Within r2SCAN+rVV10, TaNiSi [F-43m] (-1% biaxial strain in the (001) plane) is found to have an average DOS within approximately ±0.2 eV of the Fermi level of 0.680 states/eV per atom, a mean Fermi speed of 4.058 10⁵ m/s, a free-carrier plasma energy averaged over all directions of 4.784 eV, an ωp (basal plane) of 4.838 eV, an intraband plasma frequency ωp (E ∥ c) of 4.673 eV and an orientationally averaged ρλ figure of merit of 9.388 10⁻¹⁶ Ω m².

Within LDA, MgLaNi2P2 [P-3m1] is found to have an average volume per atom of 15.2 A^3/atom.

Within r2SCAN-L, CuAl [P6/mmm] (on the lattice of NiAl) is found to have an average DOS within approximately ±0.2 eV of the Fermi level of 0.272 states/eV per atom.

Within SevenNet-0+D3(BJ) (machine-learned potential), Ba2Sr2P2O [I4/mmm] (-1% (001) biaxial strain) is found to have a lowest optical phonon frequency at Γ (imaginary shown as negative) of 52.98 cm^-1.

2H-SiC [P63mc] (+3% shear strain between [1-100] and [0001]) was studied in PET-OMAD-S (machine-learned potential), where its strain-induced change in total energy equals 4.486 meV atom⁻¹ and its shear stress τ equals 4.591 GPa.

Within HSE06, RuPt2Al4 [R-3m] (-2% uniaxial deformation along [0001]) is found to have an average volume per atom of 14.8 A^3/atom.

Within PBEsol, EuPtSn2Si [I4mm] is found to have a volumetric mass density of 9.114 g/cm³, a mean nearest-neighbour (NN) spacing of 2.657 Å, a unit cell dimension a of 4.609 Å, a lattice parameter c of 10.51 Å and a ⟨d⟩ from the Eu site to its 17 NNs of 3.501 Å.

Within revTPSS, tetragonal LaVO4 (remark: doubtful: it includes the strain energy of another functional's geometry) is found to have an enthalpy of formation of -2.96 eV atom⁻¹.

Within vdW-DF3-opt2, ZnPbAs2 [I-42d] (at 2 GPa) is found to have an average volume per atom of 26.1 A^3/atom.

SrRuRhAs2 [I-4m2] was studied in r2SCAN, where its average volume per atom equals 20.0 A^3/atom.

Within HSE06, Zn2ScSn [P4/mmm] is found to have an average DOS within approximately ±0.2 eV of the Fermi level of 0.228 states/eV per atom and a mean Fermi speed of 9.971 10⁵ m/s.

Within r2SCAN, ZrTiFeAl3 [R3m] (remark: doubtful) is found to have an average DOS within approximately ±0.4 eV of the Fermi level of 0.724 states/eV per atom, a degree of spin polarisation around EF of 9.47 %, a frequency of the highest optical mode at Γ in the computed cell of 509.0 cm^-1, a maximum spin magnetic moment on a single atom of 2.539 μ_B and a formation energy referenced to the R-3m phases of Zr2FeAl3 and Ti2FeAl3 of 7.712 meV atom⁻¹.

FeTe [P63/mmc] was studied in MS-PBEl, where its average volume per atom equals 17.8 A^3/atom. When it is measured, the volume is 17.67 Å³/atom (diffraction).

Within vdW-DF3-opt1, CuSn4 [Ccce] (+2% uniaxial deformation along [010]) is found to have a theoretical E_gap of 0.00 eV.

Within r2SCAN+SOC, ordered Mg2Si0.5Sn0.5 [P4/mmm] is found to have an average volume per atom of 23.4 A^3/atom.

Within PBEsol, CdSb2 [Pna21] is found to have an electron effective mass of 0.11 m_0.